Se2 Te2 W1 Zr1 (space group P3m1) by rev-vdW-DF2 -> density 7.611 g/cm³, mean distance to the nearest neighbour 2.693 Å, lattice constant a 3.567 Å, lattice constant c 13.63 Å, mean distance from the Zr site to its 6 nearest neighbours 2.785 Å
B2 NbRu by PBE -> density 10.10 g/cm³, mean distance to the nearest neighbour 2.746 Å, lattice constant a 3.171 Å, mean distance from the Nb site to its 8 nearest neighbours 2.746 Å; vs observed: a = 3.185 Å (β austenite, B2, high-temperature phase)
Fe7 Ir1 Mn1 Ni5 (space group P4mm) by PBEsol (remark: doubtful) -> density 10.03 g/cm³, mean distance to the nearest neighbour 2.474 Å, lattice constant a 2.508 Å, lattice constant c 24.52 Å, mean distance from the Ir site to its 12 nearest neighbours 2.560 Å
Ca1 Hf1 La2 (space group P3̄m1) by PBE -> density 6.159 g/cm³, mean distance to the nearest neighbour 3.418 Å, lattice constant a 3.557 Å, lattice constant c 12.21 Å, mean distance from the Hf site to its 12 nearest neighbours 3.464 Å
H2NiO2 (space group P-3m1), started as C2/m by r²SCAN+rVV10 -> density 4.140 g/cm³, mean distance to the nearest neighbour 1.187 Å, lattice constant a 3.114 Å, lattice constant c 4.429 Å, shortest distance from Ni to another atom 2.061 Å; vs observed: density 3850 kg/m³ (β), a = 3.117, c = 4.595 Å (powder, X-ray diffraction)
Cl2 Zn1 (space group R3̄m) by PBE+D3(BJ) -> density 3.549 g/cm³, mean distance to the nearest neighbour 2.469 Å, lattice constant a 3.554 Å, lattice constant c 17.48 Å, shortest distance from Zn to another atom 2.469 Å; vs observed: Cl2 Zn1 (phase not stated): density 2.907 g/cm³ (298 K)
colquiriite-type LiCaCrF₆, spins alternating (0001) planes by PBEsol -> density 3.236 g/cm³, mean distance to the nearest neighbour 1.960 Å
cubic GeTe (space group Fm-3m), +3% biaxial strain in the (001) plane by PBEsol -> density 6.088 g/cm³, mean distance to the nearest neighbour 2.948 Å, shortest distance from Ge to its first shell of neighbours 2.948 Å, longest distance from Ge to its first shell of neighbours 3.042 Å, strain normal to the (001) plane -0.037 %; vs observed: unstrained GeTe (NaCl type, Fm-3m): density 5.97 g/cm³ (solid at the melting point)
Al3 B1 C3 (space group P6₃/mmc) by PBEsol -> density 3.051 g/cm³, mean distance to the nearest neighbour 1.977 Å, lattice constant a 3.225 Å, lattice constant c 15.44 Å, mean distance from the B site to its 6 nearest neighbours 2.172 Å; vs observed: Al3 B1 C3 (phase not stated): density 2.58 g/cm³ (ceramic)
Co1 Ge1 Pd1 Si1 (space group Pm) by PBE -> density 7.809 g/cm³, mean distance to the nearest neighbour 2.371 Å, lattice constant a 5.497 Å, lattice constant b 3.356 Å, lattice constant c 6.134 Å, β of the conventional cell 90.19 °
Hf1 N2 V2 W1 (space group P4mm) by PBEsol -> density 11.85 g/cm³, mean distance to the nearest neighbour 2.089 Å, lattice constant a 3.073 Å, lattice constant c 7.303 Å, mean distance from the V site to its first shell of neighbours 2.041 Å
O7 Sc1 Si2 Y1 (space group C2) by PBEsol -> density 3.759 g/cm³, mean distance to the nearest neighbour 1.731 Å, lattice constant a 6.689 Å, lattice constant b 8.674 Å, lattice constant c 4.695 Å, β of the conventional cell 101.6 °